DFT results

InAl3O6 (R3, no. 146), +3% biaxial strain in the (11-20) plane | HSE06@PBE | computed minimum vertical band gap 5.130 eV
tetragonal LaOBiS2, +1.5% uniaxial strain along [110], other dimensions held | PBE+D3(BJ) | computed minimum vertical band gap 0.903 eV; vs measured: unstrained LaOBiS2 (tetragonal layered, CeOBiS2 type, P4/nmm): band gap = 1.0 eV (powder, diffuse reflectance)
hafnium orthosilicate (HfSiO4) (Fmmm, no. 69) | DFT (PBEsol) | computed minimum vertical band gap 4.341 eV
Sc2AlInN4 (Imma, no. 74), at 9 GPa | DFT (PBEsol) | computed minimum vertical band gap 0.820 eV
Ge2SbAsS5 (P3m1, no. 156) | r2SCAN+rVV10 | computed minimum vertical band gap 0.574 eV
Ba2HfZrO6 (P4/mmm, no. 123) | DFT (PBEsol) | computed minimum vertical band gap 3.439 eV
Li4SiCS6 (C2, no. 5) | PBE0@PBE | computed minimum vertical band gap 3.213 eV
calcium orthostannate (Ca2SnO4) (Pbam, no. 55) | vdW-DF-cx | computed minimum vertical band gap 2.723 eV; vs measured: band gap = 5.05 eV
Ga2AlSb3 (Imm2) | HSE06@PBE | computed minimum vertical band gap 1.127 eV
Sn2F3I (Cmcm, no. 63), -0.5% uniaxial strain along [100] | HSE06@PBE | computed minimum vertical band gap 3.176 eV
ZrSSe (P3m1) | HSE03 | computed minimum vertical band gap 1.292 eV
anatase-type stannic oxide (I41/amd, no. 141) | PBE+D3 | computed minimum vertical band gap 1.906 eV; vs measured: SnO2 (tetragonal, P42/mnm): band gap = 3.6 eV
Cu4In3GaO8 (P2/m, no. 10) | r2SCAN+D3(BJ) | computed minimum vertical band gap 0.776 eV
Al3As2Sb (Imm2), +2% biaxial strain in the (001) plane, other dimensions held | HSE06@PBE | computed minimum vertical band gap 1.777 eV
YNbO4 (P21) | GW (G₀W₀@PBE) | computed minimum vertical band gap 4.229 eV; vs measured: YNbO4 (C2/c): optical gap = 4.3 eV (luminescence excitation spectrum)
CdTi2SnO6 (R3, no. 146), +1.8% shear strain between [0001] and [11-20] | DFT-LDA | computed minimum vertical band gap 1.862 eV
CdAl2S4 (Fd-3m), on the lattice of ZnAl2S4 | HSE06@PBE | computed minimum vertical band gap 3.537 eV; vs measured: unstrained CdAl2S4 (tetragonal, I-4): band gap = 4.2 eV (approximate)
Mg3Zn2O5 (R-3m, no. 166), -1.5% uniaxial strain along [0001] | DFT (PBE) | computed minimum vertical band gap 2.310 eV
h-boron nitride | DFT (r2SCAN) | computed minimum vertical band gap 4.150 eV; vs measured: BN (hexagonal (h-BN), P63/mmc): smallest direct gap = 6.4 eV (film, 300 K, photocurrent spectroscopy)
Ce3ZrO8 (C2/m, no. 12), +1.5% biaxial strain in the (100) plane | hybrid DFT (HSE06) | computed minimum vertical band gap 3.685 eV
LuBiIn2O6 (P-3m1, no. 164) | revPBE | computed minimum vertical band gap 2.060 eV
Li4NCl (R-3m) | WC | computed minimum vertical band gap 1.917 eV
KScTi2O6 (Amm2, no. 38) | PW91+U | computed minimum vertical band gap 3.373 eV
ZnHgSeTe (P3m1, no. 156) | hybrid DFT (HSE06) | computed minimum vertical band gap 0.663 eV
Mg3Zn2S5 (C2/m) | DFT (PBEsol) | computed minimum vertical band gap 1.310 eV
wurtzite indium(III) nitride (P63mc, no. 186) | HSE06+D4 | computed minimum vertical band gap 0.564 eV; vs measured: band gap = 0.7 eV (approximate)
HfTi3O8 (P-4m2), +1% biaxial strain in the (100) plane | DFT (r2SCAN) | computed minimum vertical band gap 2.796 eV
Pb2TeS (P4/mmm, no. 123), +5.4% shear strain between [110] and [001] | mBJ | computed minimum vertical band gap 0.601 eV
InGaAlN3 (P3m1) | GW (G₀W₀@PBE) | computed minimum vertical band gap 1.533 eV
rutile GeO2 (P42/mnm), -0.8% uniaxial strain along [100] | GW (G₀W₀@PBEsol) | computed minimum vertical band gap 3.700 eV; vs measured: unstrained GeO2 (rutile, P42/mnm): band gap = 4.68 eV
KBe2BO3F2 (R-3c) | DFT (PBEsol) | computed minimum vertical band gap 6.158 eV; vs measured: KBe2BO3F2 (R32): optical gap = 8.43 eV (UV absorption edge)
BFO (BiFeO3) (R3c, no. 161), at 5 GPa | WC | computed minimum vertical band gap 0.825 eV